Computed values

r2SCAN meta-GGA run on PtHfSr2O6 [#225], under an applied pressure of 2.5 GPa finished: volume = 12.9 Å³/atom
DFT (PBEsol) run on Ni3Ba [#166] finished: volume = 18.7 Å³/atom
DFT (PBEsol) run on ordered PbS0.25Se0.5Te0.25 [#12], -1.5% equibiaxial strain in (001) finished: volume = 28.3 Å³/atom
r2SCAN meta-GGA run on HfW2N [P4/nmm] finished: volume = 13.9 Å³/atom
PET-OMat-S (machine-learned potential) run on ordered AlP0.125As0.625Sb0.25 [#160] finished: volume = 24.8 Å³/atom
PBEsol0 run on AuBiTe [C2/c], +0.8% biaxial strain in the (001) plane finished: volume = 28.3 Å³/atom
PET-MAD-S 1.6+D3(BJ) (machine-learned potential) run on Mg4ZnSSe4 [P1], -3% uniaxial strain along [001] finished: volume = 24.2 Å³/atom
r2SCAN meta-GGA run on MgCo2AsP [Fmm2], Fmm2 order finished: volume = 13.8 Å³/atom
r2SCAN meta-GGA run on Au3Ni4 [C2/m], spins alternating (010) planes finished: volume = 13.6 Å³/atom
DFT (PBEsol) run on Pd2Co3In3 [P-62m] finished: volume = 16.0 Å³/atom
DFT (PBEsol) run on Ta2HfSiC4 [#160] finished: volume = 10.7 Å³/atom
r2SCAN meta-GGA run on MoAlO2 [R-3m], at 8 GPa finished: volume = 10.6 Å³/atom
DFT (PBEsol) run on Fe4V3 [#139], -2% equibiaxial strain in (001) (remark: doubtful) finished: volume = 11.3 Å³/atom
DFT (PBEsol) run on GeSn8C [#160] finished: volume = 29.7 Å³/atom
DFT (PBEsol) run on CsNaTlPO4 [I-4] finished: volume = 17.3 Å³/atom
r2SCAN meta-GGA run on rock-salt SnSe [Fm-3m] finished: volume = 27.1 Å³/atom; vs observed: volume 27.27 Å³/atom (diffraction)